Computed values

SnSeTe (C2/m, monoclinic)
functional: PBEsol
volume: 27 Å³ per atom

CdGa2SnAs4 (I-42m)
functional: HSE06
volume: 26 Å³ per atom

AlSn5Co6 (Cmmm, orthorhombic), lattice parameters set to Co6Ga5Al values
functional: r²SCAN
calculated band gap: 0.0 eV

Chevrel-phase NpMo6Se8 (R-3), +1% biaxial strain in the (0001) plane
functional: PBEsol
strain normal to the (0001) plane: -0.540 %

Pb4HgSSe4 (I4/m, tetragonal)
functional: r²SCAN
formation energy: -0.5 eV per atom

MnB4 (Pnnm, orthorhombic)
functional: MACE-MPA-0 (machine-learned potential)
volume: 7 Å³ per atom
observed: MnB4 (C2/m): volume = 7.33 Å³/atom (diffraction)

GaPd3 (P6_3/mmc, hexagonal), lattice parameters set to Pd3Al values
functional: HISS
density of states within about 0.2 eV of the Fermi level: 0.243 states/eV per atom

Ga10Cu3FeBa2 (Cm, monoclinic), P = 10 GPa
functional: PET-OMAD-S (machine-learned potential)
volume: 16 Å³ per atom

Rh7Au (Fm-3m, cubic)
functional: HSE12
bulk modulus: 270 GPa

Al2Cu2PtRu (Fmm2, orthorhombic)
functional: rSCAN
density of states within about 0.2 eV of the Fermi level: 0.488 states/eV per atom

CsCl-type CoSi, -4.5% biaxial (001) strain at constant perpendicular cell length
functional: r2SCAN+rVV10
density of states within about 0.2 eV of the Fermi level: 0.425 states/eV per atom
mean Fermi velocity: 3.534 10⁵ m/s
spin polarisation near the Fermi level: -48.49 %
largest spin moment on one atom: 0.675 μB
energy relative to the unstrained cell: 67.62 meV/atom
mean in-plane stress, positive in tension: -23.77 GPa

Ga2SrAs2 (P6_3/mmc, hexagonal)
functional: GW (G₀W₀@HSE06)
calculated smallest direct gap: 0.637 eV

Zn3Pt3Sc2Zr (Amm2, orthorhombic)
functional: HSE12
density of states within about 0.2 eV of the Fermi level: 0.578 states/eV per atom

K5Br4I (C2/m, monoclinic)
functional: OFR2
calculated band gap: 4.1 eV

W2FeB2 (P4/mbm), +1.5% uniaxial strain along [001]
functional: WC
magnetic moment: 0.3 μB per atom

BiBa4I5 (Immm, orthorhombic)
functional: WC
remark: doubtful: the differences between the cells may be largely numerical noise or rounding
electron effective mass: 0.36 electron masses